(11$\bar{2}$0) hexagonal Mn$_2$IrCoGe$_2$ surface in P$\bar{6}$m2, #187, 8.3 Å thick layer by DFT (PBEsol) => average nearest-neighbor distance 2.432 Å, slab thickness d between the centres of the outermost atoms 6.727 Å, shortest interatomic distance 2.328 Å
(100) orthorhombic NbMo$_2$ surface in Fmmm, #69, 8.0 Å thick layer by DFT (PBE) => average nearest-neighbor distance 2.582 Å, slab thickness d between the centres of the outermost atoms 6.309 Å, shortest interatomic distance 2.449 Å
hexagonal Fe$_2$AsI in P$\bar{6}$m2, #187 by DFT (PBEsol) => elastic stiffness coefficient c$_{11}$ 96.65 GPa, elastic stiffness coefficient c$_{12}$ 48.99 GPa, elastic stiffness coefficient c$_{13}$ 40.30 GPa, elastic stiffness coefficient c$_{33}$ 51.89 GPa, elastic stiffness coefficient c$_{44}$ 14.24 GPa, Poisson's ratio (Voigt–Reuss–Hill average) 0.351
(100) orthorhombic CoCuO$_4$ surface in Cmmm, #65, 9.1 Å thick layer by DFT (PBEsol) (remark: doubtful) => total magnetic moment per atom 0.28 Bohr magnetons per atom
(100) tetragonal Mo$_3$B$_2$ surface in P4/mbm, #127, 9.0 Å thick layer by PET-OMAD-S (machine-learned potential) => surface formation energy 3.35 J/m2
(110) CdTe surface, 9.3 Å thick layer by hybrid DFT (HSE06) => ionisation energy 5.82 eV; vs measured: ionisation energy 5.8 eV ((110) face)
monoclinic CdMnSe$_2$ in Cm, #8, neutral antisite Mn on the Cd sublattice, 32 atoms/cell by DFT (r2SCAN) => total spin moment per cell 5 μ_B, largest local magnetic moment (spin contribution) 4.326 μ_B
(001) B1 InAs surface, 14.1 Å thick layer by PW91 => surface formation energy 0.38 J/m2; vs measured: InAs (F-43m): surface energy 0.43 J/m² (single crystal, (110) face, indentation)
CuAlSiSe4 in I-4, neutral Se-on-Si antisite, 35-atom cell, from the pure elements by rev-vdW-DF2 (remark: doubtful: it includes the strain energy of another functional's geometry) => energy of formation 2.29 eV
WS$_2$, two-dimensional crystal by DFT (PBE) => ionisation energy 5.70 eV
trigonal TiPBr in P3m1, #156, two-dimensional crystal, 1 ML by hybrid DFT (HSE06) => calculated E$_g$ 2.17 eV
Ga2AlSb3 in P3m1, neutral Al-on-Sb antisite (next to 4 Ga), 24-atom cell, from the pure elements by DFT (PBEsol) (remark: doubtful) => energy of formation 1.40 eV
(010) orthorhombic ordered Zr$_{0.5}$Ti$_{0.5}$N surface in Pmmn, #59, 6.7 Å thick layer by DFT (PBE) => surface formation energy 1.23 J/m2
(11$\bar{2}$0) rhombohedral LiCrSSe surface in R3m, #160, 7.2 Å thick layer by PET-OMat-S (machine-learned potential) => surface formation energy 0.72 J/m2
InAl2BP4 in P3m1, (11-20) surface, 7.5 Å film by PET-MAD-S 1.6+D3(BJ) (machine-learned potential) => surface formation energy 0.64 J/m2
(100) body-centered tetragonal ZnO surface, 8.3 Å thick layer by DFT (PBE) => conduction band minimum below the vacuum level 4.43 eV; vs measured: ZnO (wurtzite, P63mc): electron affinity 4.35 eV
rhombohedral KO$_3$Br in R3m, #160 by DFT (r2SCAN) => average volume per atom 16.9 Å³ per atom; vs measured: volume 16.95 Å³/atom (diffraction)
FeB-type HfSi in Pnma, (100) surface, 6.9 Å film by DFT (PBE) => density of states within about 0.2 eV of the Fermi energy 0.500 states/eV per atom
MoSeTe, two-dimensional crystal by DFT (PBE) (remark: doubtful) => conduction band minimum below the vacuum level 4.23 eV
triclinic Te$_2$Se in P1, #1 by DFT (PBE) => density 5.751 g/cc, average nearest-neighbor distance 2.678 Å, average nearest-neighbor distance around Te (CN = 2) 2.771 Å, average nearest-neighbor distance around Se (CN = 2) 2.678 Å
monoclinic ordered Hf$_{0.25}$Ti$_{0.75}$N in C2/m, #12 by DFT (PBE) => shortest interatomic distance 2.089 Å
(0001) D019 Zr$_3$Al surface, 7.5 Å thick layer by WC => density of states within about 0.2 eV of the Fermi energy 1.796 states/eV per atom
TiMo2TaS8 in Pmm2, P substituting for S (next to 1 Mo and 2 Ti), 1 in 32 by PBE+D3(BJ) => density of states within about 0.4 eV of the Fermi energy 0.424 states/eV per atom
monoclinic LiTaO$_3$ in C2/m, #12 by DFT (r2SCAN) => electron band mass 1.32 m0